When WTiS3Se (space group P3m1) is calculated with DFT-PBEsol (remark: doubtful: it includes the strain energy of another functional's geometry), the formation energy per atom is -0.92 eV per atom.
When ScAlBN3 (space group P3m1) is calculated with DFT-PBEsol, the formation energy per atom is -1.01 eV per atom.
When Li2SnMoO6 (space group R-3) is calculated with DFT-PBE (remark: doubtful: it includes the strain energy of another functional's geometry), the formation energy per atom is -1.87 eV per atom.
When Mg3VO4 (space group Pm-3m) is calculated with DFT-r2SCAN, the formation energy per atom is -2.76 eV per atom.
We ran DFT-r2SCAN on Ti3Co3Ge2Si (space group P-62m) (remark: doubtful: it includes the strain energy of another functional's geometry) and found that its formation energy per atom is -0.63 eV per atom.
We ran DFT-PBE on LaYCo8B2 (space group P6/mmm) and found that its formation energy per atom is -0.26 eV per atom.
We ran LAK on CoNiSi2 (space group Pmn21) (remark: doubtful: it includes the strain energy of another functional's geometry) and found that its formation energy per atom is -0.25 eV per atom.
We ran DFT (LDA) on Bi2SeTe2 (space group R-3m) and found that its formation energy per atom is -0.30 eV per atom. As measured, it has a formation enthalpy of -112 kJ/mol, or -0.232 eV/atom.
We ran PBE+U on GdAu2Al (space group Pnma) and found that its formation energy per atom is -0.73 eV per atom.
When ordered Sn0.25Si0.25Ge0.5 (space group P3m1) (P3m1 order with 33% unlike pairs) is calculated with SevenNet-0 (machine-learned potential), the formation energy per atom is 0.06 eV per atom.
We ran SevenNet-0 (machine-learned potential) on Li2NbAsO6 (space group R3) and found that its formation energy per atom is -1.99 eV per atom.
When HfSnO4 (space group P-4m2) is calculated with DFT-PBE, the formation energy per atom is -2.46 eV per atom.
We ran DFT-PBE on Sc2V2GeSi (space group P4mm) and found that its formation energy per atom is -0.63 eV per atom.
When HfZr2Nb2N5 (space group I4mm) is calculated with DFT-PBE (remark: doubtful: it includes the strain energy of another functional's geometry), the formation energy per atom is -1.47 eV per atom.
When SnZn3O4 (space group P3m1) is calculated with SevenNet-l3i5 (machine-learned potential), the formation energy per atom is -1.30 eV per atom.
We ran r2SCAN+rVV10 on GeSi5C5Sn (space group P3m1) (remark: doubtful: it includes the strain energy of another functional's geometry) and found that its formation energy per atom is -0.14 eV per atom.
We ran DFT-r2SCAN on CsCl-type TiCu (remark: doubtful: it includes the strain energy of another functional's geometry) and found that its formation energy per atom is -0.10 eV per atom. In the lab, TiCu (P4/nmm) shows a formation enthalpy of -22.25 kJ/mol (calorimetry).
We ran DFT (LDA) on pyrite-type PtBi2 and found that its formation energy per atom is -0.26 eV per atom.
When In3B5C (space group Amm2) is calculated with rSCAN (remark: doubtful: it includes the strain energy of another functional's geometry), the formation energy per atom is 0.40 eV per atom.
When ordered Ta0.2Nb0.8C (space group P-6m2) is calculated with DFT-PBEsol, the formation energy per atom is -0.22 eV per atom.
When Zr2Tl3Al3 (space group P-4m2) is calculated with PET-OMAD-S (machine-learned potential), the formation energy per atom is -0.13 eV per atom.
We ran SevenNet-l3i5 (machine-learned potential) on Se2SiO6 (space group P21/c) and found that its formation energy per atom is -1.36 eV per atom.
When ZrTi3Si2Ge2 (space group Pmm2) is calculated with optB88-vdW (remark: doubtful: it includes the strain energy of another functional's geometry), the formation energy per atom is -0.41 eV per atom.
When Na3AuI4 (space group R-3m) is calculated with DFT-PBE, the formation energy per atom is -0.98 eV per atom.
When V3CN2 (space group R32) is calculated with DFT-r2SCAN (remark: doubtful: it includes the strain energy of another functional's geometry), the formation energy per atom is -0.97 eV per atom.
We ran DFT-PBE on ordered Al0.4Ga0.6P (space group R3m) (remark: doubtful: it includes the strain energy of another functional's geometry) and found that its formation energy per atom is -0.55 eV per atom.
We ran DFT (LDA) on WReS4 (space group P-6m2) (remark: doubtful: it includes the strain energy of another functional's geometry) and found that its formation energy per atom is -0.88 eV per atom.
When Pb3Se2Te (space group C2/m) (C2/m order) is calculated with MACE-MPA-0 (machine-learned potential), the formation energy per atom is -0.52 eV per atom.
We ran PBE+D3(BJ) on Cu2FI (space group P3m1) (remark: doubtful: it includes the strain energy of another functional's geometry) and found that its formation energy per atom is -0.45 eV per atom.
When ordered AlAs0.5Sb0.5 (space group P-4m2) is calculated with PET-OMat-S (machine-learned potential), the formation energy per atom is -0.28 eV per atom.
When LuNbO4 (space group P-4m2) is calculated with rSCAN (remark: doubtful: it includes the strain energy of another functional's geometry), the formation energy per atom is -3.24 eV per atom.
When rocksalt GeSe is calculated with PET-MAD-S 1.6 (machine-learned potential), the formation energy per atom is -0.14 eV per atom. Experiment gives GeSe (Pnma) a formation enthalpy of -50.3 kJ/mol (298.15 K, fluorine combustion calorimetry).